First-principles data

formula & symmetry & case & method & result & experiment \\
\hline
LiMg$_3$Ga$_3$Te$_8$ & No. 81 & - & derived from HSE06, and from the study of doping limits (r²SCAN, against HSE06's band edges) & width of the Fermi-level window between the doping limits 0.68 eV & - \\
Li$_2$CdSiS$_4$ & No. 5 & - & DFT-HSE06 & theoretical minimum vertical gap between the valence and conduction bands 3.42 eV; theoretical E$_g$^SOC 3.13 eV & Li2CdSiS4 (Pmn21): band gap 3.76 eV; Li2CdSiS4 (orthorhombic, Pmn21): band gap 3.76 eV \\
TiSnO3 & P6322 & - & r²SCAN+rVV10 & K$_0$ 44 GPa & TiSnO3 (R-3): bulk modulus 23 GPa (synchrotron powder diffraction in a diamond anvil cell to 19 GPa) \\
Li$_3$Ti$_3$V$_5$Co$_8$Ge$_8$ & No. 160 & - & DFT-r2SCAN & theoretical minimum vertical gap between the valence and conduction bands 0.97 eV & - \\
Cs$_{24}$Sn$_7$As$_2$Te$_{23}$ & No. 1 & - & HSEsol & volume 45.4 A^3/atom & - \\
TiTa$_3$Ni$_2$ & No. 42 & - & DFT-r2SCAN & net magnetic moment μ 0.00 Bohr magnetons per atom & - \\
Rh$_6$InAl$_4$Sn & No. 47 & - & DFT-r2SCAN & formation enthalpy -0.90 eV/atom & - \\
Li2AgSc3S6 & P31m & - & DFT-r2SCAN & crystallographic density D$_x$ 3.10 g/cc; ΔE vs. competing phases 25 meV/atom; cohesion energy 4.78 eV/atom & - \\
Cs$_{15}$AgPd$_8$I$_{16}$Cl$_{32}$ & No. 8 & - & r²SCAN, harmonic & lowest Γ-point optical phonon frequency (r2SCAN, negative if imaginary) 17 1/cm; r2SCAN maximum zone-center phonon frequency without the nonanalytic correction 337 1/cm; frequency of the most unstable phonon mode from r2SCAN (negative, or 0 if all modes are stable) 0 1/cm; maximum phonon energy ħω_max (r²SCAN) 341 1/cm; mode-averaged phonon frequency ω$_{avg}$ from the r2SCAN meta-GGA 114 1/cm; r2SCAN first phonon gap ω$_{top}$/ω$_{bottom}$ (no gap = 1) 1.11 & - \\
Ti$_3$NbGaGe$_7$ & No. 5 & (100) facet & DFT-r2SCAN & surface energy per unit area 1.47 J/m2 & - \\
Mg$_4$CuZn$_4$AlSi$_{10}$P$_{20}$ & No. 82 & - & DFT-r2SCAN & formation enthalpy -0.43 eV/atom & - \\
BeGa$_2$O$_4$ & No. 62 & - & r²SCAN+rVV10 & volume 9.0 A^3/atom & - \\
CdGa$_2$Al$_2$SiSb$_6$ & No. 122 & - & G0W0 with spin-orbit coupling & theoretical band-gap energy 1.04 eV & - \\
CuGaTeSe & No. 24 & - & r²SCAN+rVV10 & formation enthalpy -0.42 eV/atom & - \\
NaAu$_3$Hf$_2$O$_6$ & No. 12 & - & DFT-r2SCAN & net magnetic moment μ 0.00 Bohr magnetons per atom & - \\
Rh$_2$Ir$_3$ & No. 139 & (105) facet & DFT-r2SCAN & molecular H$_2$O adsorption energy (DFT, r2SCAN) -0.43 eV & - \\